DFT results

Within PBEsol, HfSi3O8 (space group C2) is found to have an average volume per atom of 18 Å³ per atom. Within rSCAN, Si2GeSn (space group P3m1) (+2.4% biaxial strain in the (11-20) plane, other dimensions held) is found to have a calculated electronic band gap of 0.0 eV. Within PBEsol, SnTe (space group R3m) is found to have a calculated electronic band gap of 0.0 eV. Measurements on SnTe (NaCl type, Fm-3m) find a band gap of 0.18 eV (300 K). Pb3La (space group Pm-3m) was studied in SCAN (remark: doubtful), where its mean Fermi speed equals 5.510 10⁵ m/s. Within r2SCAN, smithsonite (ZnCO3) (remark: without LO-TO splitting) is found to have a top zone-centre optical mode of 1417 1/cm. Experimentally, it has a highest zone-centre phonon of 1408 cm⁻¹ (powder, Raman). Pb2CaI6 (space group P3m1) was studied in LDA, where its reciprocal of the direction-averaged inverse hole effective mass equals 0.849 m_e. SnSiO4 (space group Fmmm) was studied in rigid-ion Morse (force field), where its min. optical phonon freq. at Γ (imag. as negative) equals -81.08 1/cm. Within PBEsol, V2Ti3ZrN6 (space group Pmm2) (+0.8% biaxial strain in the (001) plane) is found to have a largest N–ligand distance in the first coordination shell of 2.219 Å and a relative change in the (001) interplanar spacing of -0.547 %. Ag was studied in GFN1-xTB (tight binding), where its average volume per atom equals 19 Å³ per atom. When it is measured, the volume is 17.06 Å³/atom (diffraction). MgK2H4 (space group I4/mmm) (+3.6% biaxial strain in the (001) plane) was studied in PBE0@PBE, where its calculated E_g (direct) equals 5.653 eV. InB3N4 (space group Pmm2) was studied in LDA (remark: doubtful: it includes the strain energy of another functional's geometry), where its formation energy equals -0.3 eV atom⁻¹. Within r²SCAN+D4, α-AlNaO2 is found to have a formation energy of -2.8 eV atom⁻¹. In the lab, AlNaO2 (Pna21) shows a formation enthalpy of -1133.1 kJ/mol (298 K). Within PBEsol, CuW2Ti2 (space group Cm) (+1% uniaxial strain along [010]) is found to have an average volume per atom of 15 Å³ per atom. SnSi7 (space group P-43m) was studied in r2SCAN, where its G_Hill equals 59.62 GPa, its Hill-averaged Young's modulus equals 145.5 GPa, its elastic stiffness constant C11 equals 147.9 GPa, its elastic stiffness constant C12 equals 56.16 GPa, its elastic stiffness constant C44 equals 71.06 GPa and its isotropic Poisson ratio (VRH) equals 0.220. GeSi3O8 (space group C2) (at 9 GPa) was studied in MACE-MPA-0 (machine-learned potential), where its average volume per atom equals 12 Å³ per atom. Within PW91, low quartz (SiO2) (remark: doubtful) is found to have a reciprocal of the direction-averaged inverse hole effective mass of 3.362 m_e. γ-P3N5 (space group Imm2) (-1.2% biaxial strain in the (001) plane) was studied in PBE0@PBE, where its calculated electronic band gap equals 4.8 eV. As measured, P3N5 (amorphous) has an optical gap of 5.1 eV (film, approximate value). NiPtRu2 (space group P3m1) was studied in MS2, where its density of states N(E) averaged over approximately E_F ± 0.2 eV equals 1.193 states/eV per atom and its mean Fermi speed equals 3.257 10⁵ m/s. Within vdW-DF, a 2D sheet of FeSbSe4 (remark: not the ground state) is found to have a density of states N(E) averaged over approximately E_F ± 0.2 eV of 0.692 states/eV per atom, a spin polarization ratio near the Fermi energy of -33.00 % and a largest on-site spin moment of 1.869 μ_B. Within PBE+U, ZnHgS2 (space group P3m1) (-3.6% biaxial strain in the (0001) plane) is found to have a calculated E_g (direct) of 0.249 eV. AgCo (space group Cmmm) was studied in WC, where its density of states N(E) averaged over approximately E_F ± 0.2 eV equals 1.112 states/eV per atom, its mean Fermi speed equals 3.245 10⁵ m/s, its spin polarization ratio near the Fermi energy equals -73.99 % and its largest on-site spin moment equals 1.858 μ_B. Within PET-MAD-S 1.6+D3(BJ) (machine-learned potential), tetradymite-type Sb2SeTe2 (space group R-3m) (+3.6% uniaxial strain along [0001]) is found to have an average volume per atom of 32 Å³ per atom. Experimentally, unstrained Sb2SeTe2 (R-3m) has a volume of 30.32 Å³/atom (302 K, diffraction). Within PET-OMAD-S (machine-learned potential), Al5P3As2 (space group I-4m2) is found to have a bulk modulus B_0 of 77 GPa. pyrochlore TaAgO3 (+2.4% biaxial strain in the (110) plane) was studied in PBEsol, where its calculated electronic band gap equals 0.7 eV. Within PBEsol, Zr2SrBaO6 (space group P4/mmm) is found to have a formation energy of -3.4 eV atom⁻¹. Within PBEsol, a 2D sheet of HfSO4 is found to have an electron affinity (EA) of 5.0 eV. Within PBE, SnTi2CaO6 (space group Fm-3m) (remark: doubtful) is found to have a reciprocal of the direction-averaged inverse hole effective mass of 0.658 m_e. Within PBEsol, a sheet of MoW3Se6Te2 (+2% uniaxial strain in its plane, at right angles to a shortest lattice vector) is found to have a total energy per atom referenced to zero strain of 4.042 meV/atom and a uniaxial stress (tension positive) of 2.149 N/m. Within PBEsol, Ni2SO (space group P4/mmm) (remark: doubtful) is found to have an average volume per atom of 11 Å³ per atom. CuAgS (space group Cmcm) (+1.5% biaxial strain in the (001) plane) was studied in PET-OMat-S (machine-learned potential) (remark: without LO-TO splitting), where its top zone-centre optical mode equals 305 1/cm. ZrHfN2O (space group Cm) (+4.5% biaxial strain in the (010) plane) was studied in r2SCAN, where its calculated E_g (direct) equals 2.273 eV. CdZn3Se4 (space group P-43m) (+0.8% biaxial strain in the (001) plane) was studied in HSE06@PBE, where its calculated electronic band gap equals 2.0 eV. Experiment gives CdZn3Se4 (alloy, F-43m) a band gap of 2.46 eV (film, 15 K, photoluminescence).